Calculated properties

1. trigonal CaCd2As2 (P-3m1, #164): PBE volume per atom 24.8 A^3/atom; vs expt.: volume = 23.99 Å³/atom (diffraction)
2. Si6C5Ge (Cm): PBE volume per atom 12.0 A^3/atom
3. tetragonal SrPbHfTiO6 (I-4, #82), ε_biax = -2% in the (100) plane: PBEsol volume per atom 12.4 A^3/atom
4. rhombohedral HfZr2Nb2N5 (R3m, #160), under 8 GPa pressure: r2SCAN volume per atom 11.1 A^3/atom
5. MnFeNi6 (P4/mmm): PBEsol volume per atom 10.7 A^3/atom
6. monoclinic Au2CuSn (C2/m, #12), under 0.5 GPa pressure: PET-OMAD-S (machine-learned potential) volume per atom 17.3 A^3/atom
7. rhombohedral As2SeTe2 (R3m, #160): PBE+D3(BJ) volume per atom 25.2 A^3/atom
8. monoclinic Ca2FeMoO6 (P21/c, #14), ε_biax = +1.5% in the (010) plane: PBEsol (remark: doubtful) volume per atom 10.9 A^3/atom; vs expt.: unstrained Ca2FeMoO6 (P21/c): volume = 11.52 Å³/atom (diffraction)
9. monoclinic GeHf2N4 (P21/m, #11): PBE volume per atom 14.8 A^3/atom
10. orthorhombic SnCSi2O8 (Immm, #71): PBEsol volume per atom 8.9 A^3/atom
11. beta-SrSi2 (I41/amd), -1.2% uniaxial strain along [001]: PBEsol volume per atom 22.0 A^3/atom; vs expt.: unstrained SrSi2 (I41/amd): volume = 22.63 Å³/atom (diffraction)
12. wurtzite InSb, under uniaxial strain of -1.5% in the [1-100] direction: LDA volume per atom 33.6 A^3/atom; vs expt.: unstrained InSb (F-43m): volume = 33.85 Å³/atom (diffraction)
13. orthorhombic ordered Zr0.5Ti0.5H (Pmmm, #47): PET-OMAD-S (machine-learned potential) volume per atom 11.3 A^3/atom
14. monoclinic Pt3S2Se4 (C2/m, #12): optB88-vdW (remark: doubtful: it relaxed to a cell whose proportions differ from the given one's by over 8%) volume per atom 21.1 A^3/atom
15. trigonal Cs2ZrF6 (P-3m1, #164): LDA volume per atom 17.7 A^3/atom; vs expt.: volume = 19.81 Å³/atom (diffraction)
16. Sn4S5Se3 (Cm), at 2 GPa: PBE+D3(BJ) volume per atom 22.5 A^3/atom
17. TiSi5C6 (P3m1): GFN1-xTB (tight binding) volume per atom 11.3 A^3/atom
18. trigonal In2GaP2Sb (P3m1, #156): PET-OMAD-S (machine-learned potential) volume per atom 26.3 A^3/atom
19. tetragonal Fe2Co2PtNi3 (P4mm, #99), under uniaxial strain of -3% in the [001] direction: MACE-MPA-0 (machine-learned potential) volume per atom 11.8 A^3/atom
20. AlB2-type VB2, under 16 GPa pressure: PET-OMat-S (machine-learned potential) volume per atom 7.4 A^3/atom; vs expt.: VB2 (P6/mmm) at ambient pressure: volume = 7.93 Å³/atom (295 K, diffraction)
21. rhombohedral Nb3N2 (R-3m, #166), ε_biax = +3% in the (0001) plane: PBE volume per atom 13.0 A^3/atom
22. monoclinic VNb2TaO8 (P2/m, #10), ε_biax = -0.5% in the (100) plane: PBEsol volume per atom 11.3 A^3/atom
23. MgZnO2 (Cm): PET-OMAD-S (machine-learned potential) volume per atom 11.9 A^3/atom
24. Fe4STe3 (I4mm), at 6 GPa: PBE+D3(BJ) volume per atom 17.7 A^3/atom
25. Ni2MnGa (Fm-3m): r2SCAN volume per atom 12.0 A^3/atom
26. monoclinic La2LuAlO6 (C2/m, #12), under uniaxial strain of -3.6% in the [010] direction: PBEsol volume per atom 12.4 A^3/atom
27. orthorhombic Hf4CN3 (Cmmm, #65): SevenNet-0 (machine-learned potential) volume per atom 11.9 A^3/atom
28. forsterite (Mg2SiO4) (Pnma), at 3 GPa: rigid-ion Morse (force field) volume per atom 10.3 A^3/atom; vs expt.: Mg2SiO4 (Pnma) at ambient pressure: volume = 10.34 Å³/atom (diffraction)
29. SbGaS2Te (Imm2), at 3 GPa: PBEsol volume per atom 25.7 A^3/atom
30. P4SeS5 (Cm), at 0.5 GPa: LDA volume per atom 18.0 A^3/atom
31. cubic Cu2AgAl (Fm-3m, #225): r2SCAN volume per atom 13.7 A^3/atom
32. monoclinic TaW4 (C2/m, #12), ε_biax = +1.2% in the (001) plane: EAM (force field) volume per atom 16.4 A^3/atom